WC run on V3Cr (Fm-3m, cubic) finished: density of states within about 0.4 eV of the Fermi level = 1.391 states/eV per atom
HSE06 run on Rh3Pt6Zn2Cd (C2/m, monoclinic) finished: density of states within about 0.4 eV of the Fermi level = 0.564 states/eV per atom, highest zone-centre vibration of the computed cell = 221.0 cm⁻¹
r2SCAN run on NbCo (P4/mmm, tetragonal) finished: density of states within about 0.4 eV of the Fermi level = 1.054 states/eV per atom, highest zone-centre vibration of the computed cell = 276.8 cm⁻¹
r2SCAN+D3(BJ)-ATM run on Y3Zn2CdIn6 (C2/m, monoclinic) finished: density of states within about 0.4 eV of the Fermi level = 0.326 states/eV per atom, energy of mixing from YZnIn2 and YCdIn2 in the P4/mmm structure = 3.498 meV/atom
AM05 run on Re3FeB4 (Pm, monoclinic) finished: density of states within about 0.4 eV of the Fermi level = 0.590 states/eV per atom, spin polarisation near the Fermi level = -20.31 %, largest spin moment on one atom = 1.861 μB
PBEsol run on Sn3Pb3C4Ge2 (Cm, monoclinic) finished: density of states within about 0.4 eV of the Fermi level = 0.173 states/eV per atom, shear modulus (Hill average) = 40.63 GPa, Young's modulus (Hill average) = 104.0 GPa, highest zone-centre vibration of the computed cell = 552.4 cm⁻¹, energy of mixing from Pb3C2Ge and Sn3C2Ge in the Imm2 structure = 3.853 meV/atom, Poisson's ratio (Hill average) = 0.280
PBEsol run on MgZnTe2 (P-31m, trigonal) finished: density of states within about 0.4 eV of the Fermi level = 0.249 states/eV per atom
PBEsol run on LaScS2 (P4/mmm) finished: density of states within about 0.4 eV of the Fermi level = 0.627 states/eV per atom, highest zone-centre vibration of the computed cell = 332.5 cm⁻¹, energy of mixing from ScS and LaS in the Fm-3m structure = 176.4 meV/atom
r2SCAN run on Ba5CaSr3Mg3 (Cmm2, orthorhombic) finished: density of states within about 0.4 eV of the Fermi level = 1.152 states/eV per atom, highest zone-centre vibration of the computed cell = 166.1 cm⁻¹, energy of mixing from Ba2SrMg and Ca2SrMg in the P4/mmm structure = 7.268 meV/atom
r2SCAN run on Fe2RuCo3Ga6 (C2/m) (remark: doubtful) finished: density of states within about 0.4 eV of the Fermi level = 0.452 states/eV per atom, highest zone-centre vibration of the computed cell = 293.6 cm⁻¹, largest spin moment on one atom = 2.316 μB
PBEsol+U+SOC run on BaEuRu2Ir2Ge4 (C222, orthorhombic) finished: density of states within about 0.4 eV of the Fermi level = 0.450 states/eV per atom, largest spin moment on one atom = 6.674 μB, largest orbital moment on one atom, in size = 0.047 μB
rVV10 run on Ni9FeSn2 (Immm, orthorhombic) finished: density of states within about 0.4 eV of the Fermi level = 1.105 states/eV per atom, spin polarisation near the Fermi level = -20.63 %, largest spin moment on one atom = 2.737 μB
r2SCAN run on ScZrP2 (C2/m) finished: density of states within about 0.4 eV of the Fermi level = 0.358 states/eV per atom, highest zone-centre vibration of the computed cell = 357.3 cm⁻¹
AM05 run on PtSi2 (Fm-3m, cubic) finished: density of states within about 0.4 eV of the Fermi level = 0.306 states/eV per atom
r2SCAN run on TiCrN (P4/nmm) finished: density of states within about 0.4 eV of the Fermi level = 0.519 states/eV per atom
HSE03 run on Sn5Ge4Si (I-4, tetragonal) finished: density of states within about 0.4 eV of the Fermi level = 0.025 states/eV per atom, energy of mixing from Ge9Si and Sn9Si in the I-4 structure = 33.29 meV/atom
rev-vdW-DF2 run on 1T-NbTe2 (P-3m1, trigonal) finished: density of states within about 0.4 eV of the Fermi level = 0.634 states/eV per atom
r2SCAN-L run on CaZn2SiGe (Cmcm, orthorhombic) finished: density of states within about 0.4 eV of the Fermi level = 0.226 states/eV per atom
PBEsol+SOC run on Fe2As2O7 (C2/m, monoclinic) finished: density of states within about 0.4 eV of the Fermi level = 0.495 states/eV per atom, largest spin moment on one atom = 3.628 μB, largest orbital moment on one atom, in size = 0.067 μB
r2SCAN+SOC run on La2Ag6AlGa3 (P-6m2), on the lattice of Sr2Ag6AlGa3 finished: density of states within about 0.4 eV of the Fermi level = 0.534 states/eV per atom
PBEsol run on VCu2 (Cmcm, orthorhombic) finished: density of states within about 0.4 eV of the Fermi level = 0.923 states/eV per atom, highest zone-centre vibration of the computed cell = 289.6 cm⁻¹
LDA run on CoIrNi4Cu2 (I4/mmm, tetragonal) finished: density of states within about 0.4 eV of the Fermi level = 1.230 states/eV per atom, spin polarisation near the Fermi level = -20.28 %, largest spin moment on one atom = 1.490 μB
rVV10 run on WSnSSe3 (Pmn21) finished: density of states within about 0.4 eV of the Fermi level = 0.420 states/eV per atom, shear modulus (Hill average) = 14.02 GPa, Young's modulus (Hill average) = 36.68 GPa, Poisson's ratio (Hill average) = 0.308
PBEsol run on Ti2NiPd5 (I4/mmm, tetragonal) finished: density of states within about 0.4 eV of the Fermi level = 0.848 states/eV per atom, shear modulus (Hill average) = 102.1 GPa, Young's modulus (Hill average) = 263.3 GPa, highest zone-centre vibration of the computed cell = 265.4 cm⁻¹, energy of mixing from TiNi3 and TiPd3 in the Pm-3m structure = 27.27 meV/atom, Poisson's ratio (Hill average) = 0.290
rev-vdW-DF2 run on Sb2AsP9 (P1) finished: density of states within about 0.4 eV of the Fermi level = 0.202 states/eV per atom
PBEsol run on Ru5Ge (P2/m) finished: density of states within about 0.4 eV of the Fermi level = 1.055 states/eV per atom, highest zone-centre vibration of the computed cell = 251.7 cm⁻¹
PBEsol+SOC run on CuAl2-type FeSn2 (remark: not the ground state) finished: density of states within about 0.4 eV of the Fermi level = 0.672 states/eV per atom, largest spin moment on one atom = 1.820 μB, largest orbital moment on one atom, in size = 0.059 μB; vs experiment: ordered moment 1.64 μB (C16 (CuAl2 type), for Fe, 5 K)
PBEsol+SOC run on MnPdPt2O6 (Cmmm, orthorhombic) (remark: not the ground state) finished: density of states within about 0.4 eV of the Fermi level = 0.200 states/eV per atom, largest spin moment on one atom = 4.366 μB, largest orbital moment on one atom, in size = 0.017 μB
r2SCAN+SOC run on Ge2SSe3 (P-1, triclinic) finished: density of states within about 0.4 eV of the Fermi level = 0.284 states/eV per atom
PBEsol run on TiTa5C6 (P-3m1, trigonal) finished: density of states within about 0.4 eV of the Fermi level = 0.307 states/eV per atom, shear modulus (Hill average) = 219.4 GPa, Young's modulus (Hill average) = 538.5 GPa, elastic constant C11 = 609.4 GPa, elastic constant C12 = 171.1 GPa, elastic constant C13 = 209.3 GPa; vs experiment: TiTa5C6 (alloy, Fm-3m): Young's modulus 544 GPa
BLYP run on WGe5C6 (C222, orthorhombic), lattice fixed to that of WSi5C6 finished: density of states within about 0.4 eV of the Fermi level = 0.313 states/eV per atom
SCAN+rVV10 run on SbN2SeS (C2/m, monoclinic) finished: density of states within about 0.4 eV of the Fermi level = 0.324 states/eV per atom